First-principles data

r²SCAN+rVV10 gives Tl3Sb2Te4I (space group R-3m) a calculated Eg of 0.38 eV. r2SCAN gives LaNiAc2O6 (space group P2/m) a calculated minimum direct band gap of 1.03 eV. r2SCAN gives Heusler YCu2In (space group Fm-3m) a formation enthalpy of -0.36 eV atom⁻¹. HSE06+D3 predicts that PdCu2TlO4 (space group I4/mmm) has a maximum magnetic moment on an individual atom of 0.66 Bohr magnetons, a μ_0M_s of 0.00 T and an energy advantage of parallel spin alignment over the best alternative arrangement of -35 meV per magnetic atom. r2SCAN gives Fe4Mn2LiS8 (space group P-42m) a volume per atom of 20.4 Å^3/atom. r2SCAN predicts that TcK6As4 (space group P63mc) has a net spin moment of 0.09 μB per atom. PBE gives NaMgBi (space group P4/nmm) a volume per atom of 29.5 Å^3/atom. r²SCAN+rVV10 predicts that thallic bromide (space group I4132) has a volume per atom of 43.0 Å^3/atom. Experimentally, CdTe (F-43m) has a volume of 34.01 Å³/atom (diffraction). PBE gives cadmium(II) telluride (space group Fddd) a volume per atom of 47.5 Å^3/atom. r2SCAN predicts that Tc2TaSi (space group Cmcm) has a net spin moment of 0.00 μB per atom. r2SCAN predicts that GaOsMnMo (space group I-4m2) has a formation enthalpy of -0.04 eV atom⁻¹. PET-MAD, harmonic (on a structure that the potential relaxed and DFT didn't) gives Na2PbSiO5 (space group P4/nmm) a lowest zone-center optical phonon frequency (MLIP, imaginary shown as negative) of 77 cm^-1, a MLIP highest zone-center phonon frequency without the non-analytical correction of 974 cm^-1, a lowest cell-doubling zone-boundary phonon frequency (MLIP, imaginary modes shown as negative) of 60 cm^-1, a frequency of the most unstable phonon mode with a machine-learned interatomic potential (negative, or 0 if all modes are stable) of 0 cm^-1, a phonon ω_max (MLIP) of 988 cm^-1 and a first moment of the normalised phonon DOS from a machine-learned potential of 369 cm^-1.